In the lab, Ca2NiN2 (I4/mmm) shows a volume of 15.56 Å³/atom (297 K, diffraction). Within DFT-r2SCAN, Ca2NiN2 in I4/mmm is found to have a volume of 15 Å³/atom.

Pt2HfO6 in P-31m was studied in r2SCAN+U, where its calculated least direct gap equals 2.10 eV.

K2MgTe2 in Ibam was studied in r2SCAN+rVV10, where its magnetic moment equals 0.0 μB/atom.

Within DFT-r2SCAN, a (2 1 3)-oriented Ba4PdSb2 surface in I-42d is found to have a surface energy of 0.5 J/m2.

CaZn9Si2 in I4_1/amd was studied in DFT-r2SCAN, where its calculated band gap equals 0.0 eV.

HgCd2Te3 in Cmc2_1 (temperature: 600, bands: hse06, carriers: holes, doping: 19) was studied in AMSET without the carriers' screening of phonons (r2SCAN's bands fitted to HSE06's, with spin-orbit coupling), where its mobility of holes at 600 K by AMSET equals 19 cm²/(V s), its mobility of holes at 600 K by AMSET along the second-best axis equals 20 cm²/(V s), its share of polar phonons in the pure crystal's scattering of holes at 600 K equals 95 %, its rate at which polar phonons scatter holes in the pure crystal at 600 K equals 140.1 per ps, its mobility with 10¹⁹ holes per cm³ at 600 K by AMSET equals 17 cm²/(V s) and its conductivity with 10¹⁹ holes per cm³ at 600 K by AMSET equals 28 S/cm.

Within DFT-r2SCAN, Ba12Hf6Zr5TiO36 in P-3m1 is found to have a formation energy of -3.6 eV/atom.

Bi6Mo2TeO18 in P1 was studied in DFT-r2SCAN, where its magnetic moment equals 0.0 μB/atom.

Within DFT-HSE06, 2H-LiTaS2 (temperature: 300) is found to have a lattice thermal conductivity in its best direction at 300 K by the Boltzmann equation in HSE06 of 18.72 W/(m K), a mean lattice thermal conductivity with one isotope of each element at 300 K by the Boltzmann equation in HSE06 of 13.33 W/(m K), a share of the heat-carrying phonons' scattering that is by four-phonon collisions at 300 K by the Boltzmann equation in HSE06 of 7.0 %, a free path beyond which half of the heat is carried at 300 K by the Boltzmann equation in HSE06 of 51.5 nm, a lattice thermal conductivity along a at 300 K by the Boltzmann equation in HSE06 of 18.72 W/(m K) and a lattice thermal conductivity along b at 300 K by the Boltzmann equation in HSE06 of 18.72 W/(m K).

Within Ziman's formula (on r2SCAN's electron-phonon coupling, with PBEsol's spin-orbit correction), Pt3Sn2Bi in Cmcm is found to have a rise of the phonon-limited resistivity with temperature at 300 K in r2SCAN, with any correction for spin-orbit coupling of 0.342 % per K.

Within DFT-r2SCAN, MgAu2O4 in P21/c is found to have a formation energy of -1.0 eV/atom.

Within r2SCAN+rVV10, Ba4PdAs2 in Cc is found to have a lattice thermal conductivity along a at 300 K by the Boltzmann equation in r2SCAN of 0.83 W/(m K), a lattice thermal conductivity along b at 300 K by the Boltzmann equation in r2SCAN of 0.86 W/(m K), a lattice thermal conductivity along c at 300 K by the Boltzmann equation in r2SCAN of 0.89 W/(m K), a free path beyond which half of the heat is carried at 300 K by the Boltzmann equation in r2SCAN of 19.0 nm, a mean lattice thermal conductivity with one isotope of each element at 300 K by the Boltzmann equation in r2SCAN of 0.87 W/(m K) and a share of the heat-carrying phonons' scattering that is by four-phonon collisions at 300 K by the Boltzmann equation in r2SCAN of 7.5 %.

Ba3Mg6Bi5Sb in P-3m1 (wavelength: 980, thickness: 1000, diameter: 20, bias: 1, gap: HSE06, bands: hse06) was studied in a photodiode's simulation (drift-diffusion, with HSE06's gap and carriers and r2SCAN's spectrum), where its photodiode bandwidth equals 7.51 GHz, its quantum efficiency at 980 nm equals 96 %, its bandwidth-efficiency product equals 7.18 GHz and its saturation current density equals 717.1 A/cm².

Within DFT-r2SCAN, BaNiH3 in Pm-3m is found to have a ratio of the second-greatest to the greatest of the three principal plasma energies of 0.64, a share of sunlight that a flat surface absorbs of 61 %, a transmittance of daylight through a film 200 nm thick of 1 %, a plasmonic quality −ε1/ε2 at 555 nm of 0.00 and a reflectance at 555 nm of 21 %.

Ti6NbVCN7 in R3m was studied in DFT-r2SCAN, where its volume equals 10 Å³/atom.

Within DFT-r2SCAN, the (211) surface of CuGaGeSiP4 in I-4 is found to have a surface energy of 1.0 J/m2.

Within DFT-r2SCAN, Sn3WO6 in P2_1/m is found to have a calculated least direct gap of 2.76 eV.

LiAgCuAlSe4 in I-4 was studied in r2SCAN+rVV10, where its least plasma energy over polarisations equals 1.87 eV, its ratio of the second-greatest to the greatest of the three principal plasma energies equals 1, its share of sunlight that a flat surface absorbs equals 60 %, its transmittance of daylight through a film 10 nm thick equals 87 %, its plasmonic quality −ε1/ε2 at 1064 nm equals 1.38 and its reflectance at 1064 nm equals 72 %.

a (0 0 1)-oriented Cu2Al2Te3Se surface in C2 was studied in r2SCAN+rVV10, where its surface energy equals 0.6 J/m2.

Within r2SCAN+rVV10, BiZn2AlTe2 in P3m1 is found to have a density of 5.86 g/cm³, an energy above competing phases of 25 meV/atom and a cohesive energy of 2.78 eV/atom.

GaGeAsSe in R3m was studied in r2SCAN+rVV10, where its density equals 4.95 g/cm³ and its cohesive energy equals 3.50 eV/atom.

Within DFT-r2SCAN, Rb2Pt in Fm-3m is found to have a formation energy of 0.0 eV/atom.

Within DFT-r2SCAN, KNaCu6S4 in R-3m is found to have a shear modulus of 11 GPa and a Young's modulus of 29 GPa.

Within DFT-r2SCAN, Ag6MoSiO8 in I4_1/amd is found to have a shear modulus of 23 GPa and a Young's modulus of 63 GPa.

Pb2SeS in R-3m (temperature: 300) was studied in derived from AMSET without the carriers' screening of phonons (r2SCAN's bands fitted to HSE06's, with spin-orbit coupling), and from the phonons' Boltzmann equation (r2SCAN+rVV10), where its peak figure of merit with holes at 600 K for the lattice scaled from 300 K equals 0.56.

As measured, PbS (Fm-3m) has a refractive index of 4 (at 1000 nm). Within HSEsol, of the electrons alone, at long wavelengths, galena (PbS) in Fm-3m is found to have a birefringence of 0.000 and a refractive index of 3.826.

GeSi6Se12S2 in I-4 (gap: HSE06, wavelength: 193, period: 100, width: 30, height: 150) was studied in Meep, on r2SCAN with the gap of HSE06, where its wire-grid extinction ratio at 193 nm equals 41.1 dB and its wire-grid transmittance at 193 nm equals 26 %.

CaWN2 in R3m was studied in DFT-r2SCAN, where its shear modulus equals 163 GPa and its Young's modulus equals 401 GPa.

Within r2SCAN+U, TlCoO3 in Pnma is found to have a magnetic moment of 0.0 μB/atom.

BiInS2 in R-3m was studied in DFT-r2SCAN (remark: without spin-orbit coupling), where its calculated band gap equals 0.0 eV.

Within DFT-r2SCAN, Tc7H in R-3 is found to have a density of 11.18 g/cm³, an energy above competing phases of 101 meV/atom, a cohesive energy of 5.70 eV/atom and a states at Fermi level of 0.96 per eV per atom.

Within r2SCAN+rVV10, the (11-20) facet of CsScO(CO3) in P-62m is found to have a surface energy of 0.6 J/m2.